Simulation summary

DFT-PBEsol run on rhombohedral BaCO3 (#160), -0.5% biaxial strain in the (0001) plane finished: volume = 14.7 Å³/atom; vs lab value: unstrained BaCO3 (Pnma): volume 15.22 Å³/atom (diffraction)
DFT-PBEsol run on monoclinic Zn2Pb2Se3Te (#6) (remark: doubtful) finished: static dielectric constant = 18.5
DFT-r2SCAN run on rhombohedral AlGaB3N5 (#160), +0.75% biaxial strain in the (0001) plane (remark: without LO-TO splitting) finished: highest zone-center phonon frequency = 1234 cm-1
DFT-PBEsol run on LaPt2Ge2 (I4/mmm) (remark: without LO-TO splitting) finished: highest zone-center phonon frequency = 233 cm-1
DFT-PBEsol run on monoclinic ordered Si0.5Ge0.375Sn0.125 (#8), -2% biaxial strain in the (001) plane finished: longest distance from Ge to its first shell of neighbours = 2.588 Å, strain normal to the (001) plane = 1.221 %
r²SCAN+rVV10 run on rhombohedral Zn3BeS2Se2 (#160) finished: calculated band gap = 2.34 eV
DFT-HSE06 run on Ga3AlP2Sb2 (Cmm2) finished: longest distance from P to its first shell of neighbours = 2.432 Å
DFT-r2SCAN run on L12 Rh3Ti, +1.5% uniaxial strain along [001] (remark: without LO-TO splitting) finished: highest zone-center phonon frequency = 219 cm-1